DFT results

1. Cs2LiCoC6N6 (Fm-3m), neutral N-on-C antisite, 32-atom cell: HISS calculated largest gap near E<sub>F</sub> 3.990 eV, calculated electronic gap between occupied and empty levels 3.990 eV, cell spin magnetic moment 1 μB, highest spin moment of any atom 0.772 μB
2. Cd6Se5Te (Pmm2): GW (G₀W₀@r2SCAN) calculated largest gap near E<sub>F</sub> 1.198 eV, calculated electronic gap between occupied and empty levels 1.198 eV
3. Cu<sub>3</sub>PS<sub>4</sub> (I-42m), Si<sub>P</sub> defect, 1 out of 4: HSE06 calculated largest gap near E<sub>F</sub> 2.053 eV, calculated electronic gap between occupied and empty levels 0.000 eV
4. sodium barium iridium hydride (NaBaIrH<sub>6</sub>) (F-43m), Ru<sub>Ir</sub> defect, 1 out of 4: r2SCAN calculated largest gap near E<sub>F</sub> 2.683 eV
5. cubic BiKO<sub>3</sub> (Pn-3), V<sub>K</sub><sup>×</sup> defect (3-fold site), supercell of 60 atoms: r2SCAN calculated largest gap near E<sub>F</sub> 1.167 eV, calculated electronic gap between occupied and empty levels 0.000 eV [experiment: undoped BiKO3 (phase not stated): band gap = 2.04 eV]
6. ordered Mg<sub>0.5</sub>Hg<sub>0.5</sub>Te (C2/c), Al<sub>Mg</sub> defect, 12.5% Al substitution: HSE06 calculated largest gap near E<sub>F</sub> 1.195 eV, calculated electronic gap between occupied and empty levels 0.000 eV
7. Al<sub>4</sub>CO<sub>4</sub> (Cmc2<sub>1</sub>): HISS calculated largest gap near E<sub>F</sub> 5.934 eV, calculated electronic gap between occupied and empty levels 5.934 eV
8. α-GeSe (Pnma), Be substituting for Ge, 1 in 16: HSEsol calculated largest gap near E<sub>F</sub> 1.438 eV, calculated electronic gap between occupied and empty levels 1.438 eV [experiment: undoped GeSe (orthorhombic distorted rocksalt, Pnma): band gap = 1.1 eV]
9. Mg<sub>6</sub>SiO<sub>8</sub> (Fm-3m), V<sub>Mg</sub><sup>×</sup> defect, supercell of 60 atoms: DD-RSH-CAM calculated largest gap near E<sub>F</sub> 5.585 eV, calculated electronic gap between occupied and empty levels 2.423 eV, cell spin magnetic moment 2 μB, highest spin moment of any atom 0.443 μB
10. Li<sub>2</sub>NaH<sub>3</sub>N<sub>2</sub> (Pm): LDA calculated largest gap near E<sub>F</sub> 1.091 eV, calculated electronic gap between occupied and empty levels 1.091 eV
11. potassium chromium sulfide (KCr<sub>3</sub>S<sub>5</sub>) (C2/m), Mn<sub>Cr</sub> defect (site 1 of 4), 1 out of 12: HSE06 (remark: not the ground state) calculated largest gap near E<sub>F</sub> 1.132 eV, calculated electronic gap between occupied and empty levels 1.132 eV, cell spin magnetic moment 37 μB, highest spin moment of any atom 4.023 μB
12. magnesium vanadium oxide (Mg<sub>3</sub>V<sub>2</sub>O<sub>8</sub>) (Cmce), Co<sub>Mg</sub> defect (site 1 of 2), 1 out of 6: r2SCAN+rVV10 calculated largest gap near E<sub>F</sub> 1.382 eV, calculated electronic gap between occupied and empty levels 1.382 eV [experiment: undoped Mg3V2O8 (Cmce): optical gap = 3.85 eV (fundamental absorption boundary, optical absorption)]
13. sillimanite (Al2SiO5), bismuth-for-aluminum substitution (4-fold site), substitution level 1/16: HISS (remark: doubtful: the cell isn't fully relaxed) calculated largest gap near E<sub>F</sub> 5.727 eV, calculated electronic gap between occupied and empty levels 5.727 eV [experiment: undoped Al2SiO5 (Pnma): band gap = 9.1 eV (single crystal, XPS valence edge plus core-level electron energy loss onset)]
14. Na3FeF6 (P21/c): HSE06 calculated largest gap near E<sub>F</sub> 5.360 eV, calculated electronic gap between occupied and empty levels 5.360 eV, highest spin moment of any atom 4.261 μB
15. Ga<sub>2</sub>S<sub>2</sub>Te (I4<sub>1</sub>md), Sn<sub>Te</sub> defect, 1 out of 6: HSE06 (remark: doubtful) calculated largest gap near E<sub>F</sub> 1.198 eV
16. silver vanadium fluoride (AgVF<sub>6</sub>) (R-3), Vac<sub>F</sub><sup>×</sup> defect, supercell of 32 atoms: r2SCAN calculated largest gap near E<sub>F</sub> 0.712 eV, calculated electronic gap between occupied and empty levels 0.069 eV
17. ordered In<sub>0.5</sub>Ga<sub>0.5</sub>P<sub>0.125</sub>Sb<sub>0.875</sub> (Pm): HSE06 calculated largest gap near E<sub>F</sub> 0.369 eV, calculated electronic gap between occupied and empty levels 0.369 eV
18. barium scandium oxide (Ba<sub>2</sub>Sc<sub>2</sub>O<sub>5</sub>) (P4/mmm), Y<sub>Sc</sub> defect, 1 out of 8: DSH calculated largest gap near E<sub>F</sub> 4.147 eV, calculated electronic gap between occupied and empty levels 4.147 eV
19. strontium hafnium oxide (SrHfO<sub>3</sub>) (Cmcm), Cd<sub>Sr</sub> defect (8-fold site), 1 out of 8: HSE06 calculated largest gap near E<sub>F</sub> 4.887 eV, calculated electronic gap between occupied and empty levels 4.887 eV [experiment: undoped SrHfO3 (cubic perovskite, Pm-3m): band gap = 6.1 eV]
20. LaAlTa2O8 (Cm), neutral Al interstitial, 24-atom cell: HSE06 calculated largest gap near E<sub>F</sub> 2.506 eV, calculated electronic gap between occupied and empty levels 0.788 eV, cell spin magnetic moment 1 μB, highest spin moment of any atom 0.278 μB
21. indium sulfide (In<sub>2</sub>S<sub>3</sub>) (Fddd), V<sub>In</sub><sup>×</sup> defect (site 1 of 2), supercell of 40 atoms: PBEsol (remark: doubtful: the cell isn't fully relaxed) calculated largest gap near E<sub>F</sub> 0.570 eV, calculated electronic gap between occupied and empty levels 0.000 eV [experiment: undoped In2S3 (beta, tetragonal, I41/amd): band gap = 2.0 eV (single crystal, optical absorption)]
22. chalcopyrite GaAgTe<sub>2</sub>: r2SCAN+D3(BJ) calculated largest gap near E<sub>F</sub> 0.806 eV, calculated electronic gap between occupied and empty levels 0.806 eV [experiment: band gap = 1.32 eV (chalcopyrite, 298 K, direct)]
23. montroydite (HgO) (Pnma), Bi substituting for Hg, 12.5% Bi: HSE06+D3(BJ) calculated largest gap near E<sub>F</sub> 1.560 eV, calculated electronic gap between occupied and empty levels 0.000 eV [experiment: undoped HgO (Pnma): band gap = 2.19 eV (photoconductivity)]
24. K<sub>2</sub>N<sub>2</sub>O<sub>5</sub> (P1), V<sub>K</sub><sup>×</sup> defect (6-fold site), supercell of 54 atoms: PBEsol calculated largest gap near E<sub>F</sub> 2.430 eV, calculated electronic gap between occupied and empty levels 0.000 eV